DFT results

hybrid DFT (HSE06) predicts that fcc Cu (+3% uniaxial deformation along [001]) has a density of states within about 0.2 eV of the Fermi energy of 0.219 states/eV per atom and an avg. Fermi velocity v_F of 14.89 10⁵ m/s.
DFT-LDA gives Co2PtPd (space group P4/mmm) (spins alternating (100) planes) a magnetization M of 0.00 μB/atom.
DFT (PBEsol) predicts that Fe5Al6 (space group Immm) (-0.5% biaxial strain in the (010) plane) has a magnetization M of 0.39 μB/atom.
r2SCAN+D4 gives ZnCdMg₄S₆ (space group P2/m) (at 8 GPa) a m_e* of 0.33 mₑ.
rVV10 gives C₁₀H₆Cl₂AuI₄N₂ (space group P1̄) (-2% equibiaxial strain in (001)) a density of states within about 0.4 eV of the Fermi energy of 0.113 states/eV per atom.
vdW-DF-cx gives CuNiRh₄ (space group P3m1) (-2.4% uniaxial deformation along [0001]) a calculated VBM–CBM gap of 0.00 eV.
hybrid DFT (HSE06) gives Ba5Sb2OTe (space group P4/mmm) (on the lattice of Ba5Sb2OSe) a mean distance to the closest neighbouring atom of 3.099 angstrom and an average Te-site bond length (2 nearest neighbors) of 3.280 angstrom.
PET-MAD-S 1.6 (machine-learned potential) gives Hg₂Ba₂AsSbF₂ (space group P4mm) a volume per atom of 24.9 Å3/atom.
PBEsol+U predicts that AgPt₄Y (space group F4̄3m) has a volume per atom of 17.4 Å3/atom.
PET-OMAD-S (machine-learned potential) gives HfRuGe (space group P-6m2) a G_VRH of 61.96 GPa, a Hill-averaged Young's modulus of 166.7 GPa, an elastic stiffness coefficient c11 of 309.3 GPa, an elastic stiffness coefficient c12 of 199.4 GPa, an elastic stiffness coefficient c13 of 93.10 GPa and an elastic stiffness coefficient c33 of 261.7 GPa.
r2SCAN+D3(BJ) predicts that Pd₂Te₃ (space group R3̄m) has a volume per atom of 23.5 Å3/atom.
EAM (force field) predicts that Pt (space group Fm3̄m) has a volume per atom of 15.1 Å3/atom. Measurements on it find a volume of 15.08 Å³/atom (diffraction).
DFT (PBEsol) predicts that CuW₂Ta₂ (space group I4/mmm) has a volume per atom of 15.7 Å3/atom.
r2SCAN+SOC predicts that MgCa₅ (space group C2/m) has a volume per atom of 39.3 Å3/atom.
evGW0@r2SCAN predicts that monoclinic InSe has a calculated lowest direct band-gap energy E_dir of 2.065 eV. Experiment gives InSe (rhombohedral, R3m) a smallest direct gap of 1.35 eV.
MS-B86bl predicts that Zr₄GeCdC₂ (space group P6̄m2) has an enthalpy of formation of -0.76 eV per atom.
PET-OMat-S+D3(BJ) (machine-learned potential) predicts that Ga₅NPAs₃ (space group Cm) has a lowest q = 0 optical phonon frequency ν_opt (minus sign if imaginary) of 66.09 cm⁻¹.
DFT (r2SCAN) predicts that VCoO₄ (space group P2/c) has an average Co-site bond length (6 nearest neighbors) of 1.886 angstrom.
DFT (r2SCAN) predicts that Ti₆C₅S (space group C2/m) (at 9 GPa) has a length of lattice vector a of 5.391 angstrom, a b of 9.319 angstrom, a unit-cell parameter c of 5.369 angstrom, a mass density of 4.960 g/cc, a mean distance to the closest neighbouring atom of 2.107 angstrom and a shortest center-to-vertex distance in the Ti coordination polyhedron of 2.056 angstrom.
optB86b-vdW gives PdTi (space group P4/nmm) (constrained to the TiAu lattice) a calculated VBM–CBM gap of 0.00 eV.
hybrid DFT (HSE06) predicts that TaLaMg₂O₆ (space group R3̄) (+2% uniaxial deformation along [112̄0]) has a m_e* of 0.91 mₑ.
r2SCAN+D3(BJ) predicts that C14H10Br2 (space group P21/c) (at 0.5 GPa) has a volume per atom of 10.7 Å3/atom. In experiments on C14H10Br2 (P21/c) at ambient pressure, the volume is 11.83 Å³/atom (293 K, diffraction).
HSE06+D3(BJ) gives CSe₂ (space group Cmce) (at 4 GPa) a calculated lowest direct band-gap energy E_dir of 1.797 eV, a harmonic average of the effective mass of holes over crystal directions of 0.382 mₑ, a G_VRH of 10.93 GPa, a Hill-averaged Young's modulus of 28.76 GPa and a Poisson's ratio (Voigt–Reuss–Hill average) of 0.316.
PET-OMat-S (machine-learned potential) predicts that Be₂Cd₃Se₄Te (space group R3m) (+1% uniaxial deformation along [0001]) has an elastic strain energy of 0.646 meV/atom and an axial stress under uniaxial loading (tensile positive) of 0.825 GPa.